scandium monotelluride (ScTe) (P63/mmc)
functional: r2SCAN+rVV10
volume: 25.1 Å³/atom
measured: volume 24.71 Å³/atom (293 K, diffraction)

L12 ScPt3 (Pm-3m)
functional: DFT (r2SCAN)
density: 16.63 g/cm³
energy above competing phases: -134 meV/atom
cohesive energy: 6.37 eV/atom
states at Fermi level: 0.74 per eV per atom

niobium pentoxide (Nb2O5) (P41212)
functional: hybrid DFT (HSE06)
calculated least direct gap: 4.41 eV
calculated band gap with spin-orbit coupling: 3.61 eV
measured: Nb2O5 (orthorhombic, Pbam): band gap 3.5 eV; Nb2O5 (phase not stated): band gap 3.4 eV (n-type)

LaAg5 intermetallic (P6/mmm), (0001) facet
functional: the study of adsorption in HSE06 (starting from r2SCAN's structures)
adsorption energy of H by HSE06: -0.27 eV
adsorption energy of CO by HSE06: -0.61 eV
adsorption energy of H less that of CO by HSE06: 0.34 eV

NiCu3Al8 (Pm-3m)
functional: DFT (r2SCAN)
volume: 15.5 Å³/atom

chalcopyrite copper aluminum disulfide (I-42d), Be dopant on an Al site
functional: r2SCAN+rVV10, against HSE06's band edges
dopant acceptor level above the valence-band top: 0.12 eV
defect's deepest level, from the nearer band edge: 0.12 eV

(2 1 0) orthorhombic Gd2TiO5 surface, slab: large
functional: the study of adsorption in HSE06+D4 (starting from r2SCAN's structures)
adsorption energy of OH by HSE06+D4: 1.73 eV

Sc5Te8 (scandium telluride) (C2/m)
functional: r2SCAN+rVV10
bulk modulus: 39 GPa

cubic lanthanum oxide
functional: hybrid DFT (HSE06)
calculated least direct gap: 5.12 eV
calculated band gap with spin-orbit coupling: 4.93 eV
density: 5.93 g/cm³
energy above competing phases: -484 meV/atom
measured: density 5.898 g/cm³ (cubic); La2O3 (C-form, Ia-3): optical gap 5.6 eV (film, onset of strong absorption, UV absorption edge)

(0 0 1) Hg3As4O12I2 surface (P-1)
functional: r2SCAN+rVV10
ionization potential: 6.85 eV

LuV17B36 (lutetium vanadium boride) (P6/mmm)
functional: DFT (r2SCAN)
magnetic moment: 0.00 μB/atom

PdRhO4 (palladium rhodium oxide) (P2/m), (1 0 -2) facet
functional: DFT (r2SCAN)
surface energy: 1.43 J/m2

Ni2Pd5O12 (nickel palladium oxide) (P2/m)
functional: r2SCANh
formation energy: -0.58 eV/atom

HfGaSb (hafnium gallium antimonide) (P4/nmm), interstitial H
functional: r2SCAN+rVV10
binding energy of one added H atom: 0.28 eV
volume that one added H atom takes up: 1.9 Å³
change of the cell's net moment with one H atom added: 0.00 μB

Y2ThSiON4 (Cmc21)
functional: DFT (r2SCAN)
magnetic moment: 0.00 μB/atom

HfTaC2 (hafnium tantalum carbide) (P4/mmm)
functional: DFT (r2SCAN)
volume: 11.7 Å³/atom